DFT results

Crystal & Space group & System & experimental value & Functional & Remark & Average volume per atom [Å3/atom] \\
\hline
lithium hexafluoroarsenate & #148 & - & - & r2SCAN meta-GGA & doubtful: two programs disagree under PBEsol & 11 \\
tetragonal LaC2 & I4/mmm & - & volume = 16.95 Å³/atom (diffraction) & PET-OMAD-S (machine-learned potential) & - & 17 \\
LiBPbO4 & I-4 & - & - & DFT (PBEsol) & - & 12 \\
potassium lutetium sulfide & #166 & - & volume = 24.61 Å³/atom (301 K, diffraction) & DFT (PBE) & - & 25 \\
InAlSi & #216 & - & - & DFT (PBEsol) & - & 22 \\
rock-salt barium sulfide & - & at p = 6 GPa & BaS (Fm-3m) at ambient pressure: volume = 32.58 Å³/atom (diffraction) & DFT (PBEsol) & - & 29 \\
InAl3P4 & R3m & - & - & DFT-LDA & - & 21 \\
AlCu & #166 & - & AlCu (C2/m): volume = 14.03 Å³/atom (diffraction) & EAM (force field) & doubtful: it relaxed to a cell whose proportions differ from the given one's by over 8% & 14 \\